Formula; Symmetry; Case; experiment; Method; Remark; Result
1T-platinum diselenide; P3̄m1; +1.5% biaxial strain in the (0001) plane; "unstrained PtSe2 (Cd(OH)2 type, P-3m1): a = 3.728, c = 5.081 Å (293 K, X-ray powder diffraction); unstrained PtSe2 (P-3m1): density 9.53 g/cm³"; PBE+D3(BJ); -; "unit-cell parameter a 3.828 Å; cell parameter along the c axis 4.723 Å; mass per unit volume 9.780 g/cm³; mean distance to the closest neighbouring atom 2.539 Å; minimum first-shell coordination distance d_min of Se 2.539 Å; d_max from Se to its first coordination shell 2.539 Å"
TiAl2; Cmmm; -1.2% biaxial strain in the (001) plane; unstrained TiAl2 (Cmmm): volume 16.09 Å³/atom (diffraction); DFT-PBEsol; -; atomic volume 15.3 Å³ per atom
SnSSe; C2/m; -; -; PBE+D3(BJ); -; "mass per unit volume 5.280 g/cm³; mean distance to the closest neighbouring atom 2.629 Å; unit-cell parameter a 13.48 Å; b lattice parameter 3.758 Å; cell parameter along the c axis 6.492 Å; interaxial angle β in the conventional cell 118.5 °"
magnesium titanate (MgTiO₃); R3m; -; MgTiO3 (R-3): bulk modulus 161 GPa (single crystal, high-pressure single-crystal X-ray diffraction); rigid-ion Morse (force field); doubtful: the cell is unstable against strain in DFT; K_0 140 GPa